1. CrMnSb₂ (P3̄m1): r²SCAN volume 21.7 Å³ per atom
2. strontium thioaluminate (SrAl₂S₄) (Fddd): r²SCAN volume 23.5 Å³ per atom
3. I₂La₂O₈Ti₃ (Pbcn): r²SCAN+rVV10 volume 16.9 Å³ per atom
4. B1 calcium oxide: r²SCAN volume 13.8 Å³ per atom [measured: volume = 13.92 Å³/atom (300 K, diffraction)]
5. Al₂As₂O₇Sr (R32): r²SCAN volume 15.4 Å³ per atom
6. BiCu₅Y₁₂ (Immm): r²SCAN volume 26.3 Å³ per atom
7. Ag₂CdGeTe₄ (I4̄): r²SCAN volume 32.3 Å³ per atom
8. ilmenite-type magnesium metagermanate: r²SCAN volume 9.7 Å³ per atom [measured: volume = 9.67 Å³/atom (diffraction)]
9. Mg₂ScSn (P4/mmm): r²SCAN volume 21.6 Å³ per atom
10. Al₄CoFe₂ (I4/mmm): r²SCAN volume 13.5 Å³ per atom
11. yttrium borate (YBO₃) (Cmcm): HSE volume 10.8 Å³ per atom [measured: volume = 10.89 Å³/atom (diffraction)]
12. F₂N₅PS₃ (R3m): r²SCAN+rVV10 volume 15.5 Å³ per atom
13. ordered Sr₀.₂₅Ca₀.₇₅O (R3̄m): r²SCAN volume 14.6 Å³ per atom
14. V4SiSe4S4 (F-43m): r²SCAN volume 19.7 Å³ per atom
15. Rb4As2S5 (Cm): r²SCANh volume 33.8 Å³ per atom
16. ilmenite-type magnesium metastannate: HSE volume 11.2 Å³ per atom
17. FeNi3Al2 (P-3m1): r²SCAN volume 11.6 Å³ per atom
18. IrZr₄ (I4/m): BEEF-vdW volume 21.0 Å³ per atom
19. MnGa6 (P21/m): r²SCAN volume 17.5 Å³ per atom
20. La3SbO3 (C2/m): HSE volume 22.1 Å³ per atom [measured: volume = 22.02 Å³/atom (293 K, diffraction)]
21. CdO₆Sr₂Te (C2/m): r²SCAN volume 13.8 Å³ per atom
22. As₂Cu₃KLi₂ (R3̄m): r²SCAN volume 19.8 Å³ per atom
23. AgRhS₂ (R3m): r²SCAN volume 18.2 Å³ per atom
24. ordered Cs₀.₅Li₀.₅Br (P4/nmm): r²SCAN+rVV10 volume 32.3 Å³ per atom